Calculated properties

formula & symmetry & system & functional & result & measured \\
\hline
orthorhombic GeS & - & (100) facet & r²SCAN+rVV10 & surface energy 0.25 J/m² & - \\
hexagonal antiperovskite Ba$_3$BiN & - & - & r2SCAN meta-GGA & shear modulus 14 GPa; Young's modulus 36 GPa & - \\
As$_2$Se$_3$ & No. 5 & - & r²SCAN+rVV10 & net magnetic moment 0.00 μB per atom & - \\
Cs2NaCoPd3Te6 & R-3m & - & r2SCAN meta-GGA & bulk modulus 31 GPa & - \\
ZnAlF5 & C2/c & - & r2SCAN meta-GGA & volume 11.3 Å³ per atom & - \\
Cs2HfF6 & P-3m1 & (0001) surface & r2SCAN meta-GGA & surface energy 0.16 J/m² & - \\
lithium yttrium scandium carbide Li$_2$YScC$_2$ & No. 160 & temperature: 300 & HSE06 hybrid DFT & lattice thermal conductivity along c at 300 K by the Boltzmann equation in HSE06 16.59 W/(m K); rise in the lattice thermal conductivity in HSE06 at 300 K with one isotope of each element 1.0 % & - \\
Cd$_2$HgS$_2$Se & No. 36 & - & r²SCAN+rVV10 & density 5.98 g/cm³; energy above competing phases 29 meV/atom; cohesive energy 2.62 eV/atom & - \\
scandium nickel arsenide Sc$_2$NiAs$_2$ & No. 194 & - & r2SCAN meta-GGA & density 5.58 g/cm³; energy above competing phases 33 meV/atom; cohesive energy 4.94 eV/atom; states at Fermi level 0.24 per eV per atom & - \\
mercury beryllium palladium telluride HgBe$_5$Pd$_2$Te$_8$ & No. 115 & temperature: 300 & Boltzmann equation in PET-MAD, on a structure that the potential relaxed and DFT didn't & mean lattice thermal conductivity at 300 K by the Boltzmann equation in a learned potential 4.05 W/(m K); lattice thermal conductivity in its best direction at 300 K by the Boltzmann equation in a learned potential 5.70 W/(m K); lattice thermal conductivity in its worst direction at 300 K by the Boltzmann equation in a learned potential 0.73 W/(m K); ratio of the best direction's lattice thermal conductivity to the worst's at 300 K by the Boltzmann equation in a learned potential 7.79; mean lattice thermal conductivity with one isotope of each element at 300 K by the Boltzmann equation in a learned potential 4.40 W/(m K); mean width of the phonons, as a share of their frequency, at 300 K by the Boltzmann equation in a learned potential 1.45 % & - \\
platinum tin sulfide PtSn$_3$S$_8$ & No. 212 & - & HSE06+D3 & net magnetic moment 0.00 μB per atom & - \\
K$_3$Si$_2$Te$_8$TlZn$_2$ & No. 16 & (100) facet & r2SCAN meta-GGA & surface energy 0.20 J/m² & - \\
K$_3$S$_3$SeTa & No. 161 & - & r²SCAN+rVV10 & bulk modulus 19 GPa & - \\
KNaO$_6$TaW & No. 123 & - & r2SCAN meta-GGA & density 7.14 g/cm³; energy above competing phases 13 meV/atom; cohesive energy 6.09 eV/atom; states at Fermi level 0.09 per eV per atom & - \\
hafnium vanadium fluoride HfVF$_6$ & No. 225 & - & PBE0 & volume 17.0 Å³ per atom & volume 16.25 Å³/atom (diffraction) \\
AlHf4N5 & P3m1 & - & r2SCAN meta-GGA & formation energy -1.70 eV per atom & - \\